Computed values

When a film, in (010) orientation, of intermetallic NbMn (~11 Å thick ({110} of the parent cubic lattice)) is calculated with GGA-PBEsol, the workfunction is 4.53 eV. We ran r²SCAN+rVV10 on the (100) surface of CaMnSi (P4/nmm) (9.7 Å film) (remark: doubtful) and found that its workfunction is 3.38 eV. When a neutral Cr vacancy in a sheet of CrSiTe3 (30-atom cell) is calculated with r²SCAN, the workfunction is 5.42 eV. When a (100) slab of VWMoSi6 (vanadium tungsten molybdenum silicide) (Fmm2) (film 6.7 angstroms in thickness) is calculated with GGA-PBE, the workfunction is 4.32 eV. When the cubic SrSi2(001) surface (film 6.5 angstroms in thickness) is calculated with GGA-PBEsol, the workfunction is 3.45 eV. We ran GGA-PBE on a (11-20) slab of HfMoN2 (hafnium molybdenum nitride) (P-6m2) (film 5.9 angstroms in thickness) and found that its workfunction is 3.53 eV. We ran r²SCAN on the 2H-Ag(0001) surface (film 4.7 angstroms in thickness) and found that its workfunction is 4.52 eV. In experiments on Ag (Fm-3m), the work function is 4.64 eV. When the MnSiSb2(11-20) surface (P3m1) (film 8.1 angstroms in thickness) is calculated with LDA, the workfunction is 4.84 eV. We ran GGA-PBE on the (100) surface of NiCu5 (C2/m) (6.1 Å film) and found that its workfunction is 4.79 eV. We ran WC on a film, in (110) orientation, of intermetallic CaAu2Cd (approximately 7 Å thick, with Ag on the outermost Ca sites) and found that its workfunction is 4.51 eV. When the rock salt LaSb(001) surface (film 16.1 angstroms in thickness) is calculated with GGA-PBE, the workfunction is 4.00 eV. When a two-dimensional crystal of MoReS3Se (Pm) (1 layer thick) is calculated with GGA-PBE (remark: doubtful), the workfunction is 4.61 eV. We ran GGA-PBEsol on a film, in (110) orientation, of ScPdSb (scandium palladium antimonide) (~9 Å thick, indexed on the ordered crystal's axes, outermost Sb replaced by Ta) and found that its workfunction is 3.88 eV. We ran r²SCAN on the intermetallic MoRu3(0001) surface (P63/mmc) (film 4.3 angstroms in thickness) and found that its workfunction is 4.86 eV. We ran LDA on the (100) surface of MnP-type IrSi (Pnma) (5.6 Å film) and found that its workfunction is 5.27 eV. As measured, IrSi (Pnma) has a work function of 5.08 eV (photoemission in UHV). We ran PBE+D3(BJ) on a film, in (110) orientation, of Cu (around 11 Å in thickness) and found that its workfunction is 4.37 eV.